DFT results

Li4AgF5 in C2/m, -1.5% biaxial strain in the (001) plane / PET-MAD-S 1.6+D3(BJ) (machine-learned potential) / energy relative to the unstrained cell: 1.438 meV/atom / mean in-plane stress, positive in tension: -1.635 GPa
pyrite-type germanium(IV) oxide / TPSS / theoretical band gap: 1.3 eV [lab value: GeO2 (rutile, P42/mnm): band gap 4.68 eV (10 K, optical absorption)]
Ni4MnAg3 in I4/mmm / GGA-PBE / density of states within about 0.2 eV of the Fermi level: 0.997 states/eV per atom / spin polarisation near the Fermi level: -59.61 % / largest spin moment on one atom: 3.667 μB
L10 NiFe, +1.5% uniaxial strain along [100] / optB88-vdW / magnetic moment: 1.6 μB/atom [lab value: unstrained Fe0.5Ni0.5 (alloy, Fm-3m): saturation moment per atom 1.69 μB (experimental value quoted from Swartzendruber et al.)]